DFT results

CaMgS2O8 (P-3m1) was studied in r²SCAN+D3(BJ), where its computed minimum vertical band gap equals 6.563 eV.
Within HSEsol, CdPb4Te5 (I4/mmm) is found to have a computed minimum vertical band gap of 1.243 eV and a reciprocal of the direction-averaged inverse hole effective mass of 0.143 m_e.
Within DFT (PBEsol), potassium scandium selenide (KScSe2) (P-3m1) is found to have a computed minimum vertical band gap of 1.678 eV.
ordered Zn0.5Hg0.5Se (Cm) (+1% uniaxial strain along [001]) was studied in hybrid DFT (HSE06), where its computed minimum vertical band gap equals 0.897 eV.
NaLiSrSiO4 (I-4) (-3% biaxial strain in the (001) plane, other dimensions held) was studied in GW (G₀W₀@PBE), where its computed minimum vertical band gap equals 7.851 eV.
Within hybrid DFT (HSE06), Sr2LaTaO6 (R-3) is found to have a computed minimum vertical band gap of 5.429 eV.
Within optB88-vdW, lanthanum gold selenide (LaAuSe2) (Pnnm) is found to have a computed minimum vertical band gap of 1.642 eV.
Within B3LYP, monoclinic Cu2SiS3 (Cc) is found to have a computed minimum vertical band gap of 2.821 eV. As measured, Cu2SiS3 (Cc) has a band gap of 2.56 eV (powder).